Computed values

Within GGA-PBEsol, Zn4Al (#12) is found to have a volume of 14.7 Å³ per atom.
cubic Laves phase NbCo2 was studied in HSE (remark: without LO-TO splitting), where its highest zone-center phonon frequency equals 386 cm⁻¹.
Within GGA-PBEsol, Cs2TaSBr5 (#107) is found to have a shear modulus (Hill average) of 6.18 GPa, a Young's modulus (Hill average) of 15.73 GPa, an elastic constant C11 of 23.97 GPa, an elastic constant C12 of 4.76 GPa and an elastic constant C13 of 7.59 GPa.
MgGeS2 (P63mc) (on the lattice of MgSnS2) was studied in HSE, where its calculated smallest direct gap equals 2.680 eV.
PbRhCl6 (#166) was studied in GGA-PBEsol, where its density of states within about 0.2 eV of the Fermi level equals 0.501 states/eV per atom, its elastic constant C11 equals 3.02 GPa, its elastic constant C12 equals 1.29 GPa, its elastic constant C13 equals 3.67 GPa, its elastic constant C33 equals 68.93 GPa and its elastic constant C44 equals 2.42 GPa.
Within r²SCAN, Bi3SbO2Te4 (#8) (remark: doubtful) is found to have a hole mass (harmonic mean over directions) of 0.515 m_e.
Within r²SCAN, tetragonal PbTiO3 ((100) biaxial strain, ε = +2%) is found to have an energy relative to the unstrained cell of 4.163 meV/atom and a mean in-plane stress, positive in tension of 2.417 GPa.
Ti5MoCo4 (#123) ((110) biaxial strain, ε = +1.5%) was studied in r²SCAN, where its lowest optical phonon at the zone centre (negative if imaginary) equals 58.68 cm⁻¹.
Sr3Ga3Ge2SbO14 (P321) (+3% biaxial strain in the (0001) plane) was studied in r²SCAN, where its energy relative to the unstrained cell equals 12.15 meV/atom and its mean in-plane stress, positive in tension equals 4.595 GPa.
CoNiAl5 (#8) was studied in HISS+SOC, where its calculated band gap equals 0.00 eV.
SiAsH (#160) was studied in PET-OMAD-S+D3(BJ) (machine-learned potential) (remark: doubtful: it relaxed to a cell whose proportions differ from the given one's by over 8%), where its formation energy equals 0.03 eV per atom.
Mg2TiSnO6 (R3) was studied in DD-PBE0, where its calculated band gap equals 5.62 eV.
MgHgTe2 (#115) ((001) biaxial strain, ε = +1%) was studied in B3LYP+SOC, where its calculated smallest direct gap equals 1.204 eV, its energy relative to the unstrained cell equals 0.924 meV/atom and its mean in-plane stress, positive in tension equals 0.406 GPa.
Within DFT-LDA, Na4Se3S (#156) is found to have a volume of 22.5 Å³ per atom.
Within PET-MAD-S 1.6 (machine-learned potential), Pt5Zn3 (#166) is found to have an elastic constant C44 of 64.94 GPa, a Poisson's ratio (Hill average) of 0.342, a longitudinal speed of sound in a polycrystal of 4.091 km/s, a transverse speed of sound in a polycrystal of 2.005 km/s and an elastic Debye temperature of 273.7 K.
Within HISS, Lu3ScB8 (#191) is found to have an elastic Debye temperature of 724.4 K.
GeSi7 (#25) was studied in r²SCAN, where its lattice constant a equals 3.868 Å, its lattice constant b equals 7.734 Å, its lattice constant c equals 5.457 Å, its density equals 2.739 g/cm³, its mean distance to the nearest neighbour equals 2.358 Å and its shortest distance from Si to its first shell of neighbours equals 2.351 Å.
Within GGA-PBEsol, Ga6P3As2Sb (#25) is found to have a volume of 22.2 Å³ per atom.
Within MS1, Zr2CSb (#166) is found to have a formation energy of -0.80 eV per atom.
Within DFT-LDA, antifluorite Rb2O (#225) is found to have a calculated smallest direct gap of 1.947 eV.
Within WC, CrCu5 (#65) (remark: doubtful: it includes the strain energy of another functional's geometry) is found to have a formation energy of 0.15 eV per atom.
Within SevenNet-0 (machine-learned potential), BaCoIn3 (Pm-3m) is found to have a volume of 26.4 Å³ per atom.
1T-PtS2 (#164) ((10-10) biaxial strain, ε = +1.5%) was studied in SevenNet-l3i5+D3(BJ) (machine-learned potential), where its lowest optical phonon at the zone centre (negative if imaginary) equals 235.2 cm⁻¹.
Within GGA-PBEsol, TiNbAu (P-3m1) is found to have a resistivity at 300 K of 72.7 μΩ cm.
BaScO3 (#221) was studied in HSE, where its calculated band gap equals 0.00 eV.
ScAl7N8 (#156) was studied in HISS+SOC, where its calculated band gap equals 4.85 eV.
AgTaF6 (#166) was studied in r²SCAN, where its volume equals 13.9 Å³ per atom. Experimentally, AgTaF6 (P42/mcm) has a volume of 14.98 Å³/atom (diffraction).
2H-ScCuO2 was studied in PBEsol+U, where its volume equals 12.6 Å³ per atom. When ScCuO2 (P63/mmc) is measured, the volume is 12.78 Å³/atom (11 K, diffraction).
Sr2PbGe3Sb3As (#8) was studied in r²SCAN (remark: doubtful: the gap is so narrow that the bands may be inverted), where its mean electron effective mass equals 0.16 electron masses.
Within GGA-PBEsol, AuCuS (Cmcm) (on the lattice of AgCuS) (remark: without LO-TO splitting) is found to have a highest zone-center phonon frequency of 349 cm⁻¹.
Within HSE, H2Sn2SOI2 (Cm) is found to have a calculated smallest direct gap of 2.587 eV.
Within r2SCAN50, Li2ZnSiSe4 (#82) is found to have a calculated smallest direct gap of 6.139 eV.